Computed values

formula & space group & case & experiment & method & mean atomic volume [Å³ per atom] \\
\hline
Au5Zn3 & P4/mmm & +1% biaxial strain in the (001) plane & - & HSE06 & 16.4 \\
monoclinic ordered Cd$_{0.5}$Zn$_{0.5}$Se$_{0.75}$Te$_{0.25}$ & C2 & - & - & PET-OMAD-S (machine-learned potential) & 26.5 \\
orthorhombic SnPd & Pnma & +0.75% strain applied along the [100] axis & unstrained SnPd (Pnma): volume 18.74 Å³/atom (diffraction) & PBEsol & 19.0 \\
MgNi4Ga3 & R-3m & at 8 GPa & - & PBEsol & 11.6 \\
tetragonal CuNa$_5$N$_2$ & I4/mmm & +1% strain applied along the [001] axis & - & mBEEF & 22.7 \\
trigonal SnCaTeO$_6$ & P312 & +1% strain applied along the [1$\bar{1}$00] axis & - & r2SCAN & 13.5 \\
trigonal TiTeSe & P$\bar{3}$m1 & - & - & rev-vdW-DF2 & 24.4 \\
trigonal CeCs$_2$I$_6$ & P$\bar{3}$m1 & - & - & HSE06 & 49.4 \\
Cs2InBiI6 & Fm-3m & - & - & PBEsol & 47.4 \\
monoclinic Ag$_5$V & P2/m & under an applied pressure of 1.5 GPa & - & PBEsol & 16.3 \\
Mg4Sc5Ni & P4/mmm & -1% uniaxial strain along [001] & - & HSE06 & 21.9 \\
tetragonal ZnCr & P4/nmm & magnetic moments in a 90° spiral & - & LDA & 12.1 \\